First-principles data

WPd3(100) surface [Pmmn], 6.8 Å slab / HSE06 hybrid DFT / calculated electronic band gap 0.00 eV
ScIn3Cr2O12 [Amm2] / HSE06 hybrid DFT / calculated electronic band gap 3.08 eV
IrCu(100) surface [C2/m], 4.3 Å slab / DFT (PBEsol) / calculated electronic band gap 0.00 eV
TaWAu, (100) film, about 8 Å thick, with Cu for the outermost Au / HISS / calculated electronic band gap 0.00 eV
Mn4GeS8(001) surface [F-43m], 9.3 Å slab / DFT-LDA / calculated electronic band gap 0.00 eV
ordered PbSe0.5Te0.5 [Pmm2] / DFT (PBEsol) / calculated electronic band gap 0.16 eV [observed: PbSe0.5Te0.5 (alloy, Fm-3m): band gap = 0.3 eV (300 K, optical gap)]
Ga5P2As2Sb [C2], (100) surface, 4.5 Å film / HISS / calculated electronic band gap 0.00 eV
ordered CuZn0.5Hg1.5BSe4 [C2] / evGW0@r2SCAN / calculated electronic band gap 0.55 eV
AgCuIn2Bi2 [F222], (110) surface, 9.7 Å film / HSE06 hybrid DFT / calculated electronic band gap 0.00 eV
Nb2CSe2 [R-3m] / rVV10 / calculated electronic band gap 0.00 eV
CaYTeSe(11-20) surface [R3m], 8.4 Å slab / MVS / calculated electronic band gap 0.00 eV
ScBiO4(001) surface [P2/c], 5.3 Å slab / DFT (PBEsol) / calculated electronic band gap 0.76 eV